* orthorhombic NbO<sub>5</sub>P: r2SCAN cell volume per atom 14.6 Å3/atom; vs expt.: volume 14.25 Å³/atom (diffraction)
* monoclinic SnCaP<sub>2</sub>Se<sub>6</sub> [Pc]: r2SCAN calculated E<sub>g</sub>^dir 2.05 eV
* trigonal Cu<sub>2</sub>SrLiP<sub>2</sub> [P-3m1]: r2SCAN cell volume per atom 16.4 Å3/atom
* cubic PtBiBa<sub>2</sub>O<sub>6</sub> [Fm-3m]: r2SCAN calculated bandgap 0.00 eV